Computed values

[HSE06+D3] Mg3Al2O3N2 (R3m): calculated energy band gap = 5.64 eV
[r2SCAN+rVV10] Ba₁₉Se₂₁ (P-1): mass density = 4.94 g/cc, ΔE vs. competing phases = 50 meV atom⁻¹, atomization energy per atom = 4.71 eV/atom
[HSE] hexagonal gadolinia (P-3m1): calculated smallest direct band-gap energy Eg,dir = 5.87 eV; vs experiment: Gd2O3 (C2/m): optical gap = 5.1 eV (roughly, at an unstated temperature, by electron energy-loss spectroscopy, on a thinned polycrystal)
[r²SCAN] Ag₄Mg₈ZnAl₃Te₁₆ (P1): atomic volume = 32.2 Å3/atom